crystal, space group, system, theory, shear modulus [GPa], Young's modulus [GPa], measured
Sr8Mn7VSe8O48, P312, -, r2SCAN+U, 58, 149, -
Ca3Eu2C3P2, Pnma, -, r²SCAN, 37, 91, -
LiFeB4, Pbam, spin polarisation off, r²SCAN, 132, 322, -
dolomite-type CaSn(BO3)2, -, -, r²SCAN, 64, 165, -
TaSi2, Cmcm, -, r²SCAN, 68, 180, "TaSi2 (P6222): Young's modulus 337 GPa (293 K); TaSi2 (P6422): shear modulus 151 GPa (295 K, resonant ultrasound spectroscopy)"
Ba3Y4O9, R3, -, r²SCAN, 50, 129, -
KCu3Ni3Sc(P2O7)4, P2, -, r2SCAN+U, 59, 152, -
CaMg15Ge16AsN31, P1, -, r²SCAN, 85, 214, -
CuSc2InS4, P2/m, -, r2SCAN+rVV10, 36, 91, -
Hf3Ni4Sb4, I-42m, -, r²SCAN, 72, 180, -
Rb2Zr3Pd9P7, P-6, -, r2SCAN+rVV10, 54, 139, -
(NH4)3RbSn4Cl12, P1, -, r²SCAN, 3, 8, -
ordered PtSn0.5Si0.5, P2_1/m, -, GGA-PBEsol, 40, 111, -
NaLi10Ca4NbSi4S20, I-42m, -, r2SCAN+rVV10, 19, 49, -
CoNi2Ga3, P-3m1, -, r²SCAN, 62, 165, -
NaBaBi, P-62m, -, r²SCAN, 18, 44, -
Ac2OsN3, Immm, -, r2SCAN+rVV10, 76, 197, -
InZrTe2, R-3m, -, r2SCAN+rVV10, 21, 54, -
Ca2Y2As2SeS, I4/mmm, -, r2SCAN+rVV10, 51, 122, -
CaAg2MgF6, P2_1/c, -, r2SCAN+rVV10, 26, 71, -
KMgAs, P4/nmm, -, r2SCAN+rVV10, 20, 51, -
PtGe3O8, C2/m, -, GGA-PBEsol, 117, 301, -
MoTeSe, Pnnm, -, r2SCAN+rVV10, 30, 73, -
SrMnO4, P2_1/c, -, r²SCAN, 28, 72, -